- rhombohedral Cd2 Hf1 O6 Sn1 (R3): GGA-PBE CBM effective mass 0.25 m_e
- cubic SrZrO3 (Pm-3m): WC (remark: doubtful: it includes the strain energy of another functional's geometry) ΔH_f -3.32 eV/atom [observed: SrZrO3 (Pnma): formation enthalpy -1778.2 kJ/mol (298 K)]
- scheelite-type thorium germanate, +0.75% (001) biaxial strain: GGA-PBEsol direction-averaged hole mass m_h (harmonic mean) 1.671 m_e, elastic strain energy 1.349 meV per atom, average of the two in-plane principal stresses (tension taken as positive) 2.265 GPa
- tungsten disulfide, 2D slab, +1.6% equibiaxial in-plane strain: WC lowest zone-centre optic mode frequency (negative when imaginary) 288.9 cm⁻¹
- hexagonal P1 Ru1 Ti1 (P-62m): MACE-MPA-0 (machine-learned potential) volume 13.8 Å^3/atom
- B8 magnesium telluride: GGA-PBEsol CBM effective mass 0.28 m_e
- In3P2As (I-4m2): MS2 direction-averaged hole mass m_h (harmonic mean) 0.138 m_e
- NaCl-type thorium mononitride: MS2 volume 16.9 Å^3/atom [observed: volume 17.01 Å³/atom (diffraction)]
- MnTe (P63/mmc), +3% biaxial strain in the (11-20) plane: GGA-PBE net magnetization 0.00 μB/atom
- rhombohedral Br1 Lu1 P1 Sn1 (R3m), ε_[0001] = +0.75%, uniaxial: DFT-LDA average DOS within approximately ±0.2 eV of the Fermi level 0.623 states/eV per atom, Fermi velocity averaged over the Fermi surface 2.360 10⁵ m/s
- rhombohedral Lu1 Rb1 Se2 (R-3m): revPBE+D3 lowest zone-centre optic mode frequency (negative when imaginary) 64.67 cm⁻¹
- Mg2CdZn2O5 (R3m): GGA-PBE direction-averaged hole mass m_h (harmonic mean) 0.622 m_e
- cuprite (cuprous oxide), ε_biax = +2.4% in the (001) plane, all other strains zero: mBJ calculated VBM–CBM gap 0.73 eV [observed: unstrained Cu2O (Pn-3m): band gap 2.17 eV (300 K, direct)]
- orthorhombic Al1 Ga1 P2 (Pmc21): MACE-MPA-0 (machine-learned potential) volume 20.9 Å^3/atom
- rhombohedral antimony trisulfide (R-3m), +1.2% (0001) biaxial strain: GGA-PBE calculated VBM–CBM gap 0.16 eV [observed: unstrained Sb2S3 (orthorhombic): band gap 1.7 eV (0 K, approximate)]
- monoclinic Hf1 Mo2 Ti1 (P2/m), pressure: 3 GPa: r²SCAN average DOS within approximately ±0.2 eV of the Fermi level 1.020 states/eV per atom
- cubic Cd1 Li3 (Fm-3m): DFT-LDA lowest zone-centre optic mode frequency (negative when imaginary) 191.8 cm⁻¹
- monoclinic Ir2 Ni1 Si4 Ta1 (Pm): r²SCAN average DOS within approximately ±0.2 eV of the Fermi level 0.389 states/eV per atom
- cubic titanium monoxide (Pm-3m): SevenNet-l3i5 (machine-learned potential) ΔH_f -2.45 eV/atom [observed: TiO (cubic, Fm-3m): formation enthalpy -2.693 eV/atom (298 K)]
- trigonal Eu1 N2 Sn1 (P3m1), +1.6% (0001) biaxial strain: GGA-PBEsol net magnetization 1.64 μB/atom
- CoAl3 (P-6m2): PET-OMat-S (machine-learned potential) lowest zone-centre optic mode frequency (negative when imaginary) 68.04 cm⁻¹
- cubic perovskite SRO, pressure: 10 GPa: r²SCAN average DOS within approximately ±0.2 eV of the Fermi level 0.225 states/eV per atom, spin polarisation of the electronic states near the Fermi level -65.09 %, largest local magnetic moment (spin contribution) 1.437 μB [observed: SrRuO3 (Pnma): ordered moment 1.4 μB (for Ru, at a low temperature, by neutron diffraction, on a powder)]
- orthorhombic S6 Sb2 W1 (Aea2): GGA-PBEsol volume 23.0 Å^3/atom
- MgZnTe2 (P-4m2), +1% biaxial strain in the (001) plane: GGA-PBEsol calculated minimum direct energy gap 1.477 eV
- rhombohedral Se1 Te1 W1 (R3m): rev-vdW-DF2 calculated VBM–CBM gap 0.82 eV
- rhombohedral As5 Ga1 In6 N2 (R3m): PBE+D4 volume 24.0 Å^3/atom
- Y2BiNbO7 (Imma): MACE-MPA-0 (machine-learned potential) (remark: without LO-TO splitting) highest phonon wavenumber at q = 0 (without LO–TO splitting) 911 cm⁻¹
- δ-zirconium dihydride (Fm-3m): r²SCAN (remark: doubtful: the cell is unstable against strain in DFT) single-crystal elastic constant C11 78.69 GPa, single-crystal elastic constant C12 169.7 GPa, single-crystal elastic constant C44 -47.87 GPa
- tin(II) bromide, 2D slab: HSE calculated minimum direct energy gap 3.472 eV
- CoGa2O4 (Fd-3m): GGA-PBE CBM effective mass 0.34 m_e
- tetragonal Ag1 Co1 (P4/nmm): MACE-MPA-0 (machine-learned potential) volume 14.7 Å^3/atom
- ZrNiGe half-Heusler: GGA-PBEsol bulk modulus B 152 GPa